DFT results

W3NbS5Te3 (P3m1, no. 156), neutral vacant Te site (VTe) (site 3 of 3), pure-element reservoirs, 36-atom supercell; optB86b-vdW (remark: doubtful: it includes the strain energy of another functional's geometry); formation enthalpy 1.4 eV
BiKSe2 (R3m, no. 160), neutral vacant Bi site (VBi), pure-element reservoirs, 28-atom supercell; SevenNet-l3i5+D3(BJ) (machine-learned potential); formation enthalpy 3.1 eV
AlGa5P2As4 (Cm, no. 8); PBEsol; average volume per atom 22 Å³/atom
LiIr2AgO6 (R3), neutral Li vacancy, 40-atom cell, from the pure elements; PET-MAD-S 1.6 (machine-learned potential); formation enthalpy 3.7 eV
AlGaN2, film, in (010) orientation,, roughly 8 Å in thickness, outermost Ga sites occupied by In; PBEsol; E_vac − E_CBM 2.4 eV
TlO3Br (R3m, no. 160); r2SCAN; average volume per atom 18 Å³/atom
Ga2V6C (I4/mmm, no. 139), (1 0 1) slab, 4.4 Å thin film; r2SCAN; work function Φ 4.2 eV
GaBN2 (Amm2, no. 38); LAK; average electron effective mass 0.56 m0
GaIn2TeSe2 (P3m1, no. 156); OFR2; theoretical widest gap in the density of states around E_F 0.340 eV; theoretical energy gap between occupied and unoccupied states 0.340 eV
Pb3Ca (Pm-3m, no. 221), neutral vacant Ca site (VCa), calcium-rich, 32 atoms/cell; LAK; formation enthalpy 1.4 eV
Cu2Pd6Ge (P-62m, no. 189); MACE-MPA-0 (machine-learned potential); G_VRH 40.38 GPa; Hill-averaged Young's modulus 110.8 GPa; elastic constant C11 197.8 GPa; elastic constant C12 133.1 GPa; elastic constant C13 115.7 GPa; elastic constant C33 176.0 GPa
quadruple perovskite V4Cu3AgO12; r2SCAN; length of lattice vector a 7.237 Å; vs experimental value: a = 7.279 Å (300 K, diffraction)
PtCuSrGe2 (I-4m2, no. 119), (1 0 0) slab, 6.4 Å thin film; HSE06 (remark: doubtful); density of states N(E) averaged over approximately E_F ± 0.2 eV 0.404 states/eV per atom
Pd4AgSn, (100) film, about 8 Å thick (on the ordered crystal's own axes), with Au for the outermost Pd; r2SCAN; work function Φ 5.0 eV
Al2RhNb (P4/mmm, no. 123), (1 1 0) slab, 8.3 Å thin film; PET-OMAD-S (machine-learned potential); specific surface energy 1.9 J/m^2
GaCuSrSi2 (I-4m2, no. 119), neutral vacant Ga site (VGa), pure-element reservoirs, 25-atom supercell; r2SCAN-L (remark: doubtful: it includes the strain energy of another functional's geometry); formation enthalpy 0.4 eV
Ir5Ru4V4 (I4/m, no. 87); HSE12s; density of states N(E) averaged over approximately E_F ± 0.4 eV 0.580 states/eV per atom
YLaAsSb (R3m, no. 160); HSE06; theoretical bandgap energy 0.0 eV
FeCoSi (P-62m), Rh substituting for Co, 1 in 9; r2SCAN; density of states N(E) averaged over approximately E_F ± 0.4 eV 0.498 states/eV per atom; degree of spin polarisation around E_F -58.39 %; total spin moment m_s of the cell 27.82 μB; largest local spin magnetic moment μ_spin 2.688 μB
B11 TiAg (P4/nmm), Na substituting for Ti, 1 in 16; r2SCAN; density of states N(E) averaged over approximately E_F ± 0.4 eV 0.570 states/eV per atom
SiGe (Pmma, no. 51); r2SCAN; theoretical bandgap energy 0.6 eV; vs experimental value: Si0.5Ge0.5 (alloy, amorphous): optical gap 1.43 eV (film, hydrogenated a-Si,Ge:H, about 50 at.% Ge, magnetron sputtered, Tauc plot)
MnTi6P2 (P31m, no. 157); r2SCAN-L; density of states N(E) averaged over approximately E_F ± 0.4 eV 1.017 states/eV per atom
Al3Ga7 (C2/m, no. 12), (1 0 0) slab, 7.4 Å thin film; r2SCAN; work function Φ 4.3 eV
MoTi3Si4 (Pm, no. 6), neutral Ti-on-Mo antisite (TiMo), pure-element reservoirs, 32-atom supercell; r2SCAN; formation enthalpy -1.2 eV